TiCaO2Se (space group Amm2) | r2SCAN (remark: doubtful: it includes the strain energy of another functional's geometry) | enthalpy of formation: -2.57 eV atom⁻¹
AgNaH2O2 (space group P2_12_12), +2% uniaxial strain along [100] | PBEsol (remark: doubtful: the differences between the cells may be largely numerical noise or rounding) | direction-averaged hole mass mh (harmonic mean): 1.481 m0
BiSn3Fe2Ti (space group Pnma) | PBE | a: 20.21 Å | b lattice parameter: 3.984 Å | c: 7.624 Å
MoVC2 (space group P4/mmm) | PBE | crystal density: 7.253 g/cm^3 | average nearest-neighbour interatomic distance: 2.134 Å | a: 3.028 Å | c: 4.267 Å | mean bond length between the Mo site and its 6 nearest neighbours: 2.139 Å
Mn3Cd2MgTe6 (space group P4/mmm) | LDA | calculated band gap Eg: 0.00 eV
L12 Au3Ni (space group Pm-3m), at 4 GPa | EAM (force field) (remark: without LO-TO splitting) | maximum zone-center phonon frequency (no LO-TO splitting): 165 cm⁻¹
IrRu2HfO8 (space group P2/m) | PBEsol | a: 4.565 Å | b lattice parameter: 3.149 Å | c: 9.108 Å | crystal density: 8.889 g/cm^3 | average nearest-neighbour interatomic distance: 1.968 Å | β (conventional cell): 90.00 °
chromium(III) oxychloride, 2D sheet, +1.6% biaxial strain in its plane | PET-OMat-S (machine-learned potential) | E(ε) − E(0): 5.537 meV atom⁻¹ | mean in-plane stress (σxx + σyy)/2 (negative in compression): 2.510 N/m
Ni2MnScP2 (space group Pmn2_1), +1% biaxial strain in the (001) plane | PBEsol | electronic DOS in a window of about ±0.4 eV centered on the Fermi energy: 0.563 states/eV per atom | spin polarisation near the Fermi level: 2.10 % | largest atomic spin magnetic moment: 3.066 μB | E(ε) − E(0): 1.836 meV atom⁻¹ | ⟨σ∥⟩ (tension positive): 2.291 GPa
FeY2NaO6 (space group R-3) | LDA | magnetic moment per atom: 0.30 μB/atom
CsCl-type cesium auride, -2% uniaxial strain along [110] | PBE | frequency of the lowest Γ-point optical mode (negative values denote imaginary frequencies): 44.87 cm⁻¹ | ⟨ε∞⟩: 5.032
PTaO4 (space group Cmmm), +1% uniaxial strain along [010] | PET-OMAD-S (machine-learned potential) | E(ε) − E(0): 1.921 meV atom⁻¹ | stress along the uniaxial loading direction (positive for tension): 6.450 GPa
Mg2AsI (space group R3m), +3% biaxial strain in the (0001) plane, other dimensions held | HSE06@PBE | calculated Eg^dir: 1.400 eV
AgO (space group I41/a), +3% biaxial strain in the (100) plane | PBEsol+D3(BJ) | calculated band gap Eg: 0.00 eV; vs observed: unstrained AgO (P21/c): band gap 1.1 eV (upper end of a quoted experimental range)
In3Cu2 (space group C2/m), at 2.5 GPa | PBEsol+D3(BJ) | electronic DOS in a window of about ±0.2 eV centered on the Fermi energy: 0.352 states/eV per atom
NbAsI (space group P-6m2) | PW91 (remark: doubtful) | electronic DOS in a window of about ±0.2 eV centered on the Fermi energy: 0.477 states/eV per atom
TaMoN2 (space group P-6m2) | MACE-MPA-0 (machine-learned potential) | B0: 380 GPa
In2NiCo (space group P4/mmm), +1% biaxial strain in the (100) plane | PET-OMat-S (machine-learned potential) | E(ε) − E(0): 0.884 meV atom⁻¹ | ⟨σ∥⟩ (tension positive): 0.926 GPa
CsKBrI (space group P4mm), -2% biaxial strain in the (100) plane | PBEsol | c: 7.319 Å | crystal density: 3.448 g/cm^3 | average nearest-neighbour interatomic distance: 3.440 Å | shortest Cs–neighbor distance in the first coordination shell: 3.536 Å | longest Cs bond length in the first coordination shell: 3.667 Å | out-of-plane strain normal to (100): 1.806 %
CuAl (space group P4/mmm) | PET-OMat-S (machine-learned potential) | average volume per atom: 13.3 Å^3/atom; vs observed: CuAl (C2/m): volume 14.03 Å³/atom (diffraction)
SnVTe4 (space group P2/m) | HSE06 | magnetic moment per atom: 0.00 μB/atom
Sc3InGa2N6 (space group P3m1), -2.4% biaxial strain in the (0001) plane | r2SCANh | calculated band gap Eg: 1.96 eV
LAH (space group I4_1/a) | PBEsol+D3(BJ) (remark: without LO-TO splitting) | maximum zone-center phonon frequency (no LO-TO splitting): 1738 cm⁻¹; vs observed: LiAlH4 (P21/c): highest zone-centre phonon 1837 cm⁻¹ (Raman)
MgSnO2 (space group P-6m2), on the lattice of MgZnO2 | PBE | average nearest-neighbour interatomic distance: 2.027 Å | mean bond length between the Sn site and its 5 nearest neighbours: 2.085 Å
MgZn3S2Se2 (space group Pm), +3.6% shear strain between [001] and [100] | HSE06+D3(BJ) | calculated band gap Eg: 2.71 eV
Pb2Ca (space group P6_3/mmc), -3% biaxial strain in the (0001) plane | PET-OMat-S (machine-learned potential) (remark: doubtful: it relaxed to a cell whose proportions differ from the given one's by over 8%) | E(ε) − E(0): 18.06 meV atom⁻¹ | ⟨σ∥⟩ (tension positive): -2.987 GPa
AlGa2As3 (space group P3m1) | LDA (remark: doubtful) | ⟨ε∞⟩: 12.72
Co6NbW (space group P4/mmm) | PBEsol | enthalpy of formation: -0.16 eV atom⁻¹
wurtzite cadmium selenide (space group P6_3mc), +1.2% biaxial strain in the (0001) plane | PBE+D3(BJ) | calculated Eg^dir: 0.614 eV; vs observed: unstrained CdSe (P63mc): band gap 1.7 eV (bulk)
CaF2-type nickel disilicide, +1% uniaxial strain along [111] | LDA | frequency of the lowest Γ-point optical mode (negative values denote imaginary frequencies): 304.5 cm⁻¹
Th2AsO2I (space group P4mm) | r2SCAN | GH: 34.08 GPa | Young's modulus E in the Hill approximation: 80.26 GPa | C11: 166.2 GPa | C12: 18.39 GPa | C13: 24.51 GPa
fluorite-type Sn2Pt | LDA | average volume per atom: 22.0 Å^3/atom; vs observed: volume 22.19 Å³/atom (diffraction)